plutonium monoantimonide (PuSb) in Fm-3m, No. 225 by HSE12s -> net magnetic moment μ 2.54 Bohr magnetons per atom [measured: saturation moment per atom 0.335 μB (magnetization along the easy [100] axis)]
AlCoIrTi in F-43m, No. 216, Ir-site Pt, 1-in-8 replacement by PBEsol+DMFT -> largest screened d-shell local moment in the paramagnetic phase 0.794 Bohr magnetons, largest instantaneous d-electron local moment 1.549 Bohr magnetons
HfAu2Zn in Fm-3m, (110) surface, 9.2 Å film by r2SCAN+SOC -> γ<sub>surf</sub> 1.41 J/m^2
ruthenium(III) iodide (RuI<sub>3</sub>) in P-31m, No. 162 by HSE06 -> maximum local spin moment 0.830 Bohr magnetons
B<sub>2</sub>FeMn in Amm2, No. 38 by r2SCAN+rVV10 -> DOS within ~0.4 eV of E<sub>F</sub> 0.352 states/eV per atom, spin polarization near the Fermi level -14.61 %, maximum local spin moment 2.538 Bohr magnetons
Li<sub>5</sub>NbO<sub>5</sub> in C2/c, No. 15, neutral Li-on-Nb antisite defect, 44-atom host supercell, chemical potentials taken from the elemental phases by WC (remark: doubtful: it includes the strain energy of another functional's geometry) -> energy of formation 12.49 eV
κ-Mo<sub>4</sub>O<sub>3</sub>Zr<sub>9</sub>, Zr-site Ta (14-fold site), 1-in-18 replacement by WC (remark: doubtful: it includes the strain energy of another functional's geometry) -> substitution energy 0.74 eV
Pb<sub>6</sub>S<sub>2</sub>SeTe<sub>3</sub> in C2/m, No. 12, (010) facet, 6.6 Å slab by PET-MAD-S 1.6 (machine-learned potential) -> γ<sub>surf</sub> 0.53 J/m^2
V4AgGaC2 in P-6m2 by PBEsol -> volume 11.9 A^3/atom
FeIr<sub>2</sub>Ni in I-4m2, No. 119 by PBEsol+DMFT -> largest screened d-shell local moment in the paramagnetic phase 1.562 Bohr magnetons, largest instantaneous d-electron local moment 2.267 Bohr magnetons, quasiparticle mass enhancement 2.375
BaBiCuTe<sub>3</sub> in P-1, No. 2, Bi-site Ti, 1-in-6 replacement by PBEsol -> total spin moment per cell 1 Bohr magnetons, maximum local spin moment 0.838 Bohr magnetons
Ag4TeO4S in P213, As substituting for S, 1 in 4 by HSE06 (remark: doubtful: the cell isn't fully relaxed) -> calculated largest gap near E<sub>F</sub> 1.230 eV, calculated energy gap between occupied and unoccupied states 0.000 eV